First-principles data

CGe3Si4 (P-43m) was studied in GGA-PBEsol, where its volume equals 17.9 Å³/atom. MoReS4 (Pmmn) was studied in PBE+D3(BJ), where its volume equals 17.0 Å³/atom. Within GGA-PBE, ordered GaSb0.25As0.75 (P-43m) is found to have a volume of 25.3 Å³/atom. CdInNb6 (Pm-3) was studied in MACE-MPA-0 (machine-learned potential), where its volume equals 18.8 Å³/atom. Within GGA-PBEsol, ZrTiSi2 (P21/m) is found to have a volume of 16.0 Å³/atom. Within r2SCAN meta-GGA, CN2Ta6 (P312) is found to have a volume of 13.4 Å³/atom. C2N4Nb3Ta3 (C2) was studied in PET-OMat-S (machine-learned potential), where its volume equals 11.8 Å³/atom. Within MACE-MPA-0 (machine-learned potential), ordered Ge0.5Si0.5O2 (C2221) is found to have a volume of 15.7 Å³/atom. Within MACE-MPA-0 (machine-learned potential), NbO8Sc2Ta (Cm) is found to have a volume of 13.1 Å³/atom. Cu2HfP2 (P-3m1) was studied in GGA-PBEsol, where its volume equals 14.8 Å³/atom. Cd6SSe2Te3 (Cm) was studied in SevenNet-l3i5 (machine-learned potential), where its volume equals 32.4 Å³/atom. chalcopyrite copper indium diselenide (I-42d) was studied in SevenNet-l3i5 (machine-learned potential), where its volume equals 25.4 Å³/atom. Experiment gives it a volume of 24.26 Å³/atom (diffraction).